Computed values

crystal  space group  system  theory  V/N [Å³ per atom]  experimental value
trigonal PbCdSSe  P3m1, trigonal  +0.5% strain applied along the [11-20] axis  PBE  25.5  -
tetragonal WO₃  P4/nmm, tetragonal  -3% isotropic strain within the (110) plane  PBE  13.5  unstrained WO3 (P4/nmm): volume = 13.83 Å³/atom (diffraction)